First-principles data

Formula	Symmetry	System	expt.	Functional	Remark	Result
HfZrTaNb2N5	Imm2	+3.6% shear strain between [001] and [100]	-	DFT (PBE)	-	density of states within about 0.2 eV of the Fermi level 0.385 states/eV per atom; energy relative to the unstrained cell 9.235 meV/atom; shear stress 7.558 GPa
orthorhombic Co2MoW	No. 65	constrained to the TaMoCo2 lattice	-	DFT (PBE)	-	density of states within about 0.2 eV of the Fermi level 0.714 states/eV per atom; mean Fermi velocity 4.220 10⁵ m/s; largest spin moment on one atom 0.000 μB
TaAl2	Fm-3m	on the lattice of MoAl2	-	DFT (r2SCAN)	-	density of states within about 0.2 eV of the Fermi level 0.905 states/eV per atom; mean Fermi velocity 4.090 10⁵ m/s
hcp palladium	-	-	-	DFT (PBEsol)	-	density of states within about 0.2 eV of the Fermi level 2.422 states/eV per atom
tetragonal Au2InSb2	No. 139	-	-	DFT (PBE)	-	density of states within about 0.2 eV of the Fermi level 0.354 states/eV per atom
ThCr2Si2-type LuIr2Si2	I4/mmm	-	-	DFT (PBEsol)	-	density of states within about 0.2 eV of the Fermi level 0.326 states/eV per atom; Drude plasma energy (mean over directions) 4.554 eV; Drude plasma energy (in the basal plane) 3.970 eV; Drude plasma energy (along c) 5.540 eV; resistivity times mean free path, ρλ (mean over directions) 15.86 10⁻¹⁶ Ω m²; resistivity times mean free path, ρλ (in the basal plane) 19.94 10⁻¹⁶ Ω m²
L12 Ir3Ta	No. 221	+2.25% (001) biaxial strain	-	vdW-DF-C09	-	density of states within about 0.2 eV of the Fermi level 0.399 states/eV per atom; mean Fermi velocity 5.877 10⁵ m/s; energy relative to the unstrained cell 26.09 meV/atom; mean in-plane stress, positive in tension 12.25 GPa
L12 Fe3Ga	No. 221	ε_[001] = -1.5%, uniaxial	unstrained Fe3Ga (Fm-3m): ordered moment = 1.7 μB (for Fe)	WC	-	density of states within about 0.2 eV of the Fermi level 0.547 states/eV per atom; mean Fermi velocity 2.644 10⁵ m/s; spin polarisation near the Fermi level -2.49 %; largest spin moment on one atom 2.335 μB
tetragonal MoN2Ru2Zr	No. 99	under an applied pressure of 6 GPa	-	DFT (LDA)	-	density of states within about 0.2 eV of the Fermi level 0.762 states/eV per atom
BiSb3Te6	Cm	+2% biaxial strain in the (100) plane	-	DFT (LDA)	doubtful	density of states within about 0.2 eV of the Fermi level 0.054 states/eV per atom
monoclinic Hf2N5Zr3	No. 12	+2.4% (010) biaxial strain	-	DFT (PBEsol)	-	density of states within about 0.2 eV of the Fermi level 0.323 states/eV per atom; energy relative to the unstrained cell 20.29 meV/atom; mean in-plane stress, positive in tension 11.49 GPa
rhombohedral CSiTaTi	No. 160	-	-	DFT (PBE)	-	density of states within about 0.2 eV of the Fermi level 0.589 states/eV per atom; mean Fermi velocity 4.356 10⁵ m/s